{"compound": "MgHgF4", "space_group": "Cmmm", "method": "SevenNet-l3i5 (machine-learned potential)", "formation energy [eV per atom]": -2.46}
{"compound": "InI", "space_group": "Cmcm", "method": "DFT (LDA)", "calculated smallest direct gap [eV]": 1.239}
{"compound": "V3Mn3Sn2", "space_group": "P-6m2", "system": "+0.8% biaxial strain in the (0001) plane", "method": "SCAN", "remark": "doubtful", "magnetic moment [μB per atom]": 0.43}
{"compound": "NiAs-type MoN", "space_group": "P63/mmc, no. 194", "system": "+1.5% biaxial strain in the (0001) plane", "method": "DFT-PBEsol", "density of states within about 0.2 eV of the Fermi level [states/eV per atom]": 0.470, "mean Fermi velocity [10⁵ m/s]": 6.947, "energy relative to the unstrained cell [meV/atom]": 8.833, "mean in-plane stress, positive in tension [GPa]": 9.993}
{"compound": "SnGeSe2", "system": "sheet, +1% uniaxial strain along a shortest lattice vector", "method": "DFT-HSE06", "remark": "doubtful", "electron affinity [eV]": 3.53}
{"compound": "NbWS2Te2", "system": "sheet, -1% biaxial strain in its plane", "method": "DFT-PBEsol", "calculated band gap [eV]": 0.00}
{"compound": "rock-salt SrS", "system": "+3.6% biaxial strain in the (110) plane, other dimensions held", "method": "DFT-PBE", "energy relative to the unstrained cell [meV/atom]": 23.56, "mean in-plane stress, positive in tension [GPa]": 3.587}
{"compound": "Sc2MnS4", "space_group": "Fd-3m", "system": "+0.8% uniaxial strain along [001]", "experimental value": "unstrained Sc2MnS4 (Fd-3m): volume = 21.30 Å³/atom (diffraction)", "method": "SevenNet-0 (machine-learned potential)", "volume [Å³ per atom]": 21.4}
{"compound": "Fe17Gd2C3", "space_group": "R-3m, no. 166", "method": "PBE+U", "magnetic moment [μB per atom]": 0.93}
{"compound": "LiCuTi4S8", "space_group": "F-43m", "system": "+2% uniaxial strain along [111], other dimensions held", "method": "DFT-PBE", "energy relative to the unstrained cell [meV/atom]": 2.828, "uniaxial stress, positive in tension [GPa]": 2.416}
{"compound": "HfTiO4", "space_group": "P-4m2", "experimental value": "HfTiO4 (orthorhombic, Pbcn): optical gap = 3.42 eV (film, as deposited, indirect allowed transition, XPS Hf:Ti 0.48:0.52, optical absorption)", "method": "GW (G0W0 from PBE)", "calculated band gap [eV]": 3.93}
{"compound": "BaCl2", "space_group": "Pnma, no. 62", "system": "-2.25% biaxial strain in the (100) plane", "method": "DFT-HSE06", "calculated smallest direct gap [eV]": 6.090}